{"compound": "orthorhombic BaSr3H4N4", "space_group": "Imm2, #44", "method": "GGA-PBEsol", "remark": "without LO-TO splitting", "top optical phonon [cm⁻¹]": 3188}
{"compound": "ScNi4Cu", "space_group": "F-43m", "system": "at 2 GPa", "method": "GGA-PBEsol", "density of states within about 0.2 eV of the Fermi level [states/eV per atom]": 1.026}
{"compound": "orthorhombic Pb2MnO3", "space_group": "Immm, #71", "method": "r2SCAN+rVV10", "remark": "not the ground state", "density of states within about 0.2 eV of the Fermi level [states/eV per atom]": 0.158, "spin polarisation near the Fermi level [%]": 18.23, "largest spin moment on one atom [μB]": 3.227}
{"compound": "trigonal MgO", "space_group": "P3m1, #156", "lab value": "MgO (Fm-3m): refractive index = 1.735 (at 589 nm); MgO (rocksalt, Fm-3m): electronic permittivity = 2.95 (single crystal, 295 K, infrared reflectance)", "method": "r²SCAN", "lowest optical phonon at the zone centre (negative if imaginary) [cm⁻¹]": 87.95, "mean electronic relative permittivity": 2.830, "long-wavelength refractive index (mean over directions)": 1.682, "birefringence (extraordinary less ordinary index)": 0.014}
{"compound": "rhombohedral BaSrS2O8", "space_group": "R-3, #148", "system": "fixed BaSrSe2O8 cell", "method": "GGA-PBEsol", "static permittivity": 14.3}
{"compound": "Ni3C", "space_group": "R-3c", "method": "MACE-MPA-0 (machine-learned potential)", "lowest optical phonon at the zone centre (negative if imaginary) [cm⁻¹]": 119.7}
{"compound": "Mg2AsP3", "space_group": "C2", "method": "RS-DDH", "calculated band gap [eV]": 1.81}
{"compound": "monoclinic CsKLi2Sn2S4", "space_group": "Cm, #8", "method": "HSE", "calculated smallest direct gap [eV]": 2.361}
{"compound": "trigonal La2S2Te", "space_group": "P-3m1, #164", "method": "r²SCAN", "remark": "without LO-TO splitting", "top optical phonon [cm⁻¹]": 248}
{"compound": "Rb3LuCl6", "space_group": "R-3", "method": "r²SCAN", "lattice constant a [Å]": 8.068, "lattice constant c [Å]": 18.39, "density [g/cm³]": 3.094, "mean distance to the nearest neighbour [Å]": 2.794, "mean distance from Cl to its nearest neighbour [Å]": 2.591}
{"compound": "L12 CrPd3", "method": "WC", "remark": "not the ground state", "volume [Å³ per atom]": 14.3}
{"compound": "orthorhombic KCO2H", "space_group": "Cmcm, #63", "method": "vdW-DF-cx", "volume [Å³ per atom]": 13.9}
{"compound": "ZnHfN2", "space_group": "P3m1", "method": "HISS", "calculated smallest direct gap [eV]": 4.554}
{"compound": "hexagonal W", "space_group": "P6/mmm, #191", "lab value": "W (bcc, Im-3m): density = 19.3 g/cm³ (wire)", "method": "r²SCAN", "density [g/cm³]": 18.74, "mean distance to the nearest neighbour [Å]": 2.584, "lattice constant a [Å]": 4.673, "lattice constant c [Å]": 2.584, "mean distance from the W site to its first shell of neighbours [Å]": 2.875}
{"compound": "tetragonal LaRhAu2", "space_group": "I4/mmm, #139", "method": "LDA", "volume [Å³ per atom]": 18.8}
{"compound": "orthorhombic CsLiCu2Br4", "space_group": "I222, #23", "method": "MACE-MPA-0+D3(BJ) (machine-learned potential)", "remark": "without LO-TO splitting", "top optical phonon [cm⁻¹]": 307}
{"compound": "rhombohedral SrIn2P2", "space_group": "R-3m, #166", "method": "r²SCAN", "remark": "without LO-TO splitting", "top optical phonon [cm⁻¹]": 279}
{"compound": "monoclinic Mg4ZnCdAs4", "space_group": "Cm, #8", "method": "PBEsol0", "calculated smallest direct gap [eV]": 1.732}
{"compound": "orthorhombic GaAl4P5", "space_group": "Imm2, #44", "method": "GGA-PBEsol", "remark": "doubtful", "mean electron mass [electron masses]": 0.32}
{"compound": "hexagonal ZrO", "space_group": "P-62m, #189", "method": "BLYP", "density of states within about 0.2 eV of the Fermi level [states/eV per atom]": 0.043}
{"compound": "tetragonal YFe2P2", "space_group": "I4/mmm, #139", "method": "PET-OMat-S (machine-learned potential)", "bulk modulus [GPa]": 145}
{"compound": "monoclinic BaSr3Mg2P4", "space_group": "Cm, #8", "method": "GGA-PBEsol", "volume [Å³ per atom]": 27.0}
{"compound": "trigonal Pd2AuIn2", "space_group": "P3m1, #156", "method": "r²SCAN", "resistivity at 300 K [μΩ cm]": 11.5}
{"compound": "tetragonal BaHN", "space_group": "I4mm, #107", "method": "GGA-PBEsol", "elastic Debye temperature [K]": 256.7}
{"compound": "rhombohedral Ag5Pd", "space_group": "R32, #155", "method": "LDA", "calculated band gap [eV]": 0.00}
{"compound": "Sr2CaAl", "space_group": "P4/mmm", "method": "MACE-MPA-0 (machine-learned potential)", "elastic constant C44 [GPa]": 16.78, "Poisson's ratio (Hill average)": 0.230, "longitudinal speed of sound in a polycrystal [km/s]": 3.990, "transverse speed of sound in a polycrystal [km/s]": 2.363, "elastic Debye temperature [K]": 229.3}
{"compound": "orthorhombic Sc5SbAs4", "space_group": "Immm, #71", "method": "AM05", "remark": "doubtful: it includes the strain energy of another functional's geometry", "energy of formation [eV per atom]": -1.26}
{"compound": "rhombohedral Cd8S6SeTe", "space_group": "R3m, #160", "system": "under uniaxial strain of -2% in the [0001] direction", "method": "r2SCAN50", "volume [Å³ per atom]": 26.2}
{"compound": "tetragonal Ba3Sc2Cu2O5S2", "space_group": "I4/mmm, #139", "method": "r2SCAN+D3(BJ)-ATM", "hole mass (harmonic mean over directions) [m_e]": 1.244}
{"compound": "tetragonal Sc4IrAu", "space_group": "P4/mmm, #123", "method": "HSE", "remark": "doubtful", "net moment [μB per atom]": 0.20}
{"compound": "monoclinic SeF4", "space_group": "P21, #4", "system": "pressurized to 0.5 GPa", "method": "HSE06+D3(BJ)", "remark": "doubtful: it relaxed to a cell whose proportions differ from the given one's by over 8%", "calculated smallest direct gap [eV]": 6.517}
{"compound": "Ag6TeSe6", "space_group": "R-3m", "method": "r²SCAN", "energy of formation [eV per atom]": -0.02}